{"formula": "NbO5Ta", "sg": "#26", "xc": "GGA-PBE", "lattice constant a [Å]": 3.594, "lattice constant b [Å]": 5.742, "lattice constant c [Å]": 12.06, "density [g/cm³]": 4.721, "mean distance to the nearest neighbour [Å]": 1.858, "mean distance from Ta to its 5 nearest neighbours [Å]": 1.942}
{"formula": "MgAg5Cd4", "sg": "P4/mmm", "xc": "GGA-PBEsol", "lattice constant a [Å]": 3.361, "lattice constant c [Å]": 15.97}
{"formula": "Nowotny–Juza LiPZn", "xc": "GGA-PBE", "lattice constant a [Å]": 5.749, "density [g/cm³]": 3.610, "mean distance to the nearest neighbour [Å]": 2.490, "mean distance from P to its 8 nearest neighbours [Å]": 2.490, "measured": "a = 5.78 Å (antifluorite type)"}
{"formula": "As3Ga2In", "sg": "#156", "case": "carbon incorporated on the arsenic sublattice (C_As) (site 5 of 6), site fraction 1/18", "xc": "r²SCAN", "lattice constant a [Å]": 4.049, "lattice constant c [Å]": 20.16, "mean distance from the doped site to its 4 nearest neighbours [Å]": 2.140, "change in volume per atom [%]": -3.163}
{"formula": "CN2NbTi2", "sg": "#71", "xc": "GGA-PBEsol", "lattice constant a [Å]": 3.029, "lattice constant b [Å]": 4.295, "lattice constant c [Å]": 9.138, "density [g/cm³]": 6.388, "mean distance to the nearest neighbour [Å]": 2.131, "shortest distance between two atoms [Å]": 2.127}
{"formula": "Al3AsIn3Sb5", "sg": "#25", "case": "tin incorporated on the indium sublattice (Sn_In) (site 3 of 3), site fraction 1/6", "xc": "r²SCAN", "lattice constant a [Å]": 4.424, "lattice constant b [Å]": 4.509, "lattice constant c [Å]": 18.83, "mean distance from the doped site to its 4 nearest neighbours [Å]": 2.800, "change in volume per atom [%]": 1.012}
{"formula": "LaRbS2", "sg": "#166", "case": "ε_biaxial = -2%, strain plane (0001)", "xc": "GGA-PBE", "lattice constant a [Å]": 4.238, "lattice constant c [Å]": 23.38, "measured": "unstrained LaRbS2 (R-3m): a = 4.296 Å (X-ray diffraction)"}
{"formula": "Ge3O9Sb2", "case": "silicon incorporated on the germanium sublattice (Si_Ge) in a sheet, site fraction 1/6", "xc": "r²SCAN", "lattice constant a [Å]": 7.212, "lattice constant b [Å]": 7.271, "height between the outermost atoms [Å]": 4.816, "mean distance from the doped site to its 4 nearest neighbours [Å]": 1.625, "change in area per atom [%]": -0.662}